CsPrS2 (R-3m): calculated and measured properties

Lattice constant a
- calculated, DFT-PBEsol: 4.181 Å
- measured: 4.232 Å

Lattice constant c
- calculated, DFT-PBEsol: 23.76 Å
- measured: 24.054 Å